DFT results

hcp Ni (P63/mmc) (no spin) was studied in GGA-PBE, where its average volume per atom equals 10.8 Å3/atom. In experiments on Ni (Fm-3m), the volume is 10.94 Å³/atom (diffraction).